{"formula": "PtS", "sg": "P42/mmc", "case": "-1.5% uniaxial strain along [001]", "xc": "GW (G0W0 from PBE)", "calculated energy band gap [eV]": 1.2, "measured": "unstrained PtS (P42/mmc): optical gap 0.8 eV (298 K)"}
{"formula": "hexagonal Ni3C", "sg": "P6322, #182", "xc": "LDA", "calculated energy band gap [eV]": 0.0}
{"formula": "lime (CaO)", "case": "at 4 GPa", "xc": "PBE0@PBE", "calculated energy band gap [eV]": 6.4, "measured": "CaO (NaCl type, Fm-3m) at ambient pressure: band gap 7.0 eV (approximate value)"}
{"formula": "tetragonal BaClI", "sg": "P4/nmm, #129", "xc": "HSE06@PBE", "calculated energy band gap [eV]": 4.5}
{"formula": "α-quartz SiO2", "sg": "P3121, #152", "case": "+1.2% uniaxial strain along [0001]", "xc": "HSE06@PBE", "calculated energy band gap [eV]": 7.6, "measured": "unstrained SiO2 (quartz, P3121): band gap 9.0 eV (approximate)"}
{"formula": "tetragonal ordered Ga0.5Al0.5Sb", "sg": "P-4m2, #115", "case": "at 6 GPa", "xc": "HSE06", "calculated energy band gap [eV]": 1.2}
{"formula": "antifluorite Na2S", "sg": "Fm-3m", "case": "+3% biaxial strain in the (110) plane", "xc": "GW (G0W0 from PBE)", "calculated energy band gap [eV]": 4.0}
{"formula": "zinc-blende CdS", "case": "at 2 GPa", "xc": "GW (G0W0 from PBE)", "calculated energy band gap [eV]": 2.0, "measured": "CdS (sphalerite, F-43m) at ambient pressure: band gap 2.42 eV (298 K)"}
{"formula": "trigonal SrAlSiH", "sg": "P3m1, #156", "xc": "GW (G0W0 from PBE)", "calculated energy band gap [eV]": 1.0, "measured": "band gap 0.63 eV (powder, optical absorption)"}
{"formula": "Ga2InP3", "sg": "P3m1", "xc": "GW (G0W0 from PBE)", "calculated energy band gap [eV]": 1.7}
{"formula": "NiAs-type IrSn", "case": "-1.6% biaxial strain in the (0001) plane", "xc": "PBEsol", "calculated energy band gap [eV]": 0.0}
{"formula": "cubic Na2Te", "sg": "Fm-3m, #225", "case": "at 4.5 GPa", "xc": "HSE06@PBE", "calculated energy band gap [eV]": 3.4}
{"formula": "trigonal ordered Ge0.75Si0.25", "sg": "P3m1, #156", "xc": "PBEsol0", "calculated energy band gap [eV]": 1.2}
{"formula": "zinc-blende GaSb", "sg": "F-43m", "xc": "r2SCANh", "calculated energy band gap [eV]": 1.0, "measured": "band gap 0.7 eV (ZnS type, 298 K)"}
{"formula": "cristobalite-type BAsO4", "sg": "I-4, #82", "case": "+1.5% biaxial strain in the (001) plane", "xc": "PBEsol", "calculated energy band gap [eV]": 4.3}
{"formula": "tetragonal ordered Sn0.25Si0.75", "sg": "P-4m2, #115", "xc": "HSE06", "calculated energy band gap [eV]": 0.8}
{"formula": "tetragonal Ru2GeTi", "sg": "P4/mmm, #123", "xc": "PBEsol", "calculated energy band gap [eV]": 0.0}
{"formula": "cubic ordered Na1.75Li0.25O", "sg": "P-43m, #215", "xc": "HSE06@PBE", "calculated energy band gap [eV]": 3.7}
{"formula": "PbFCl-type CaFCl", "xc": "HSEsol", "calculated energy band gap [eV]": 7.1}
{"formula": "cubic antiperovskite Ca3NSb", "case": "+1.2% uniaxial strain along [001]", "xc": "PW91", "calculated energy band gap [eV]": 0.4}
{"formula": "trigonal YAlN2", "sg": "P3m1, #156", "case": "on the lattice of InAlN2", "xc": "HSE06@PBE", "calculated energy band gap [eV]": 3.0}
{"formula": "rhombohedral ordered Sc0.75In0.25N", "sg": "R-3m, #166", "xc": "PBEsol", "calculated energy band gap [eV]": 0.6}
{"formula": "cubic CaMg3O4", "sg": "Pm-3m, #221", "xc": "LDA", "calculated energy band gap [eV]": 3.5}
{"formula": "tetragonal CaGe2", "sg": "I4/mmm, #139", "xc": "PBE", "calculated energy band gap [eV]": 0.0}
{"formula": "cubic SrCl2", "case": "+2% biaxial strain in the (001) plane", "xc": "PBE+D3(BJ)", "calculated energy band gap [eV]": 5.1, "measured": "unstrained SrCl2 (Fm-3m): band gap 7.5 eV"}
{"formula": "Cu", "sg": "Fm-3m", "case": "+1.6% biaxial strain in the (001) plane, other dimensions held", "xc": "RPBE", "calculated energy band gap [eV]": 0.0, "measured": "unstrained Cu (Fm-3m): band gap 0 eV (a metal, no gap)"}
{"formula": "chalcopyrite CuAlS2", "xc": "HSE03", "calculated energy band gap [eV]": 2.9, "measured": "band gap 3.49 eV (chalcopyrite, 300 K, direct, electroreflectance)"}
{"formula": "Cs2AgBiBr6 double perovskite", "case": "at 1.5 GPa", "xc": "vdW-DF2", "calculated energy band gap [eV]": 1.3, "measured": "Cs2AgBiBr6 (double perovskite, Fm-3m) at ambient pressure: band gap 2.1 eV (indirect, approximate)"}
{"formula": "AlBAs2", "sg": "R3m", "case": "at 15 GPa", "xc": "PBEsol", "calculated energy band gap [eV]": 0.0}
{"formula": "anti-CdCl2-type Cs2O", "sg": "R-3m", "case": "at 4.5 GPa", "xc": "HSE06@PBE", "calculated energy band gap [eV]": 3.4, "measured": "Cs2O (R-3m) at ambient pressure: band gap 2.0 eV"}
{"formula": "trigonal CaCd2P2", "sg": "P-3m1, #164", "xc": "r2SCAN+D3(BJ)", "calculated energy band gap [eV]": 1.4, "measured": "band gap 1.58 eV (powder, photoluminescence)"}
{"formula": "AlB2-type ScB2", "sg": "P6/mmm", "case": "+0.8% biaxial strain in the (10-10) plane", "xc": "PBE", "calculated energy band gap [eV]": 0.0, "measured": "unstrained ScB2 (P6/mmm): band gap 0 eV (a metal, no gap)"}